Computed values

RuAl2 [I4/mmm], at 15 GPa / PBE / volume 13 Å³/atom
Ti$_{2}$VCN$_{2}$ [C2/m], -1.5% biaxial strain in the (100) plane / GFN1-xTB (tight binding) / volume 9 Å³/atom
α-tin [Fd$\bar{3}$m] / PBE / volume 37 Å³/atom; vs observed: volume 34.19 Å³/atom (diffraction)
Cd$_{3}$Hg$_{3}$S$_{4}$Se$_{2}$ [Cm], +1.6% uniaxial strain along [100] / Stillinger-Weber (force field) / volume 26 Å³/atom
Sc$_{3}$TaO$_{7}$ [Cmmm] / PBE / volume 12 Å³/atom
ReMn$_{5}$Pt$_{2}$ [P4/mmm], -1.5% biaxial strain in the (001) plane / SevenNet-l3i5 (machine-learned potential) (remark: doubtful: it relaxed to a cell whose proportions differ from the given one's by over 8%) / volume 14 Å³/atom
rhombohedral double perovskite Ba$_{2}$BiTaO$_{6}$, -1% biaxial strain in the (0001) plane / vdW-DF2 / volume 17 Å³/atom
Ga$_{2}$AsCl [Pmn2$_{1}$] / r2SCAN / volume 26 Å³/atom
HgBiO$_{2}$ [P6$_{3}$/mmc], at 6 GPa / BLYP / volume 19 Å³/atom
BST50 [Pm] / PBEsol / volume 12 Å³/atom
Sn$_{2}$ZrTiO$_{6}$ [Pmm2] / MACE-MPA-0 (machine-learned potential) / volume 15 Å³/atom
Mg$_{4}$SeTe$_{3}$ [P3m1] / PBE / volume 32 Å³/atom
Ir$_{2}$ZnSi$_{2}$ [P$\bar{3}$m1], +1% biaxial strain in the (0001) plane / PBE / volume 15 Å³/atom
ZnTi2P2Cl2 [Cm] / PBE / volume 20 Å³/atom
PdSe [Fm-3m] / PBEsol / volume 18 Å³/atom; vs observed: PdSe (P42/mbc): volume 19.50 Å³/atom (153 K, diffraction)
B2 PdIn / r2SCAN / volume 18 Å³/atom